DFT results

According to DFT-PBE, ordered Ba0.5Sr0.5TiO3 in Pm (uniaxially strained by +3% along [100]) has an a of 4.155 angstrom, a cell length b of 3.948 angstrom, a c-axis length of 7.923 angstrom, a theoretical density of 5.323 g/cc, a mean distance to the closest neighbouring atom of 2.060 angstrom and a minimum distance from Ti to its nearest neighbors of 1.831 angstrom.

At the HSE06@PBE level, Ta2O5 (tantalum pentoxide) in I4/mmm (at 7.5 gigapascals) shows a theoretical direct band gap of 3.610 eV. Measurements on Ta2O5 (Amm2) at ambient pressure find a band gap of 4.0 eV (powder, diffuse reflectance).

At the PET-OMAD-S (machine-learned potential) level, the Sc-Pt-Li compound Sc2PtLi in Fm-3m (remark: without LO-TO splitting) shows a highest Γ-point phonon frequency of 392 cm-1.

At the PET-MAD-S 1.6 (machine-learned potential) level, Heusler LiAg2Sn in Fm-3m shows a G_VRH of 22.37 GPa, an isotropic Young's modulus in the Voigt–Reuss–Hill (VRH) scheme of 60.12 GPa, a C11 of 73.36 GPa, a C12 of 59.34 GPa, a C44 of 46.13 GPa and a Hill-averaged Poisson ratio of 0.344.

At the optB86b-vdW level, rock salt indium nitride in Fm-3m (lattice fixed to that of ScN) shows a G_VRH of 139.6 GPa, an isotropic Young's modulus in the Voigt–Reuss–Hill (VRH) scheme of 361.3 GPa, a C11 of 493.0 GPa, a C12 of 191.3 GPa and a C44 of 132.6 GPa.

At the DFT (LDA) level, zirconium niobium nitride (ZrNb4N5) in I4/mmm shows an average DOS within approximately ±0.2 eV of the Fermi level of 0.397 states/eV per atom.

At the PBE+D3 level, Ga3P2Sb in I-4m2 shows a B_0 of 64 GPa.

At the DFT (LDA) level, the Fe-Co-Ni compound FeCo2Ni in Cmmm (remark: doubtful: it includes the strain energy of another functional's geometry) shows an E_form of 0.06 eV atom⁻¹.

According to PBE0@PBE, cubic perovskite lead metastannate in Pm-3m (lattice fixed to that of BaSnO3) has a theoretical band gap E_g of 3.29 eV. As measured, unstrained PbSnO3 (Fd-3m) has a band gap of 2.8 eV (powder, UV-vis diffuse reflectance).

According to TASK, half-Heusler TiNiGe in F-43m has an electron effective mass of 0.94 m_e.

According to PBE+U, Sr3VSnO7 in I4mm has a maximum site-projected spin moment of 0.980 μ_B.

According to PBE+D3(BJ), lithium copper bromide (LiCuBr2) in P-4m2 has an E_form of -1.00 eV atom⁻¹.

At the DFT-PBEsol level, cesium potassium tungsten fluoride (CsKWF6) in I-4m2 (remark: doubtful) shows an average DOS within approximately ±0.4 eV of the Fermi level of 0.845 states/eV per atom.

At the DFT-PBEsol level, barium titanium tin oxide (Ba2TiSnO6) in P4/mmm (at 4 gigapascals) shows a change in cell volume of -2.265 %.

At the DFT (LDA) level, the Pt-Sn compound PtSn4 in Ccce (+0.75% equibiaxial strain in (001)) shows a cell volume per atom of 23.1 Å³ per atom. Experimentally, unstrained PtSn4 (Ccce) has a volume of 23.39 Å³/atom (diffraction).

According to LAK, PbSrSn2O6 in Fm-3m has a theoretical direct band gap of 2.661 eV.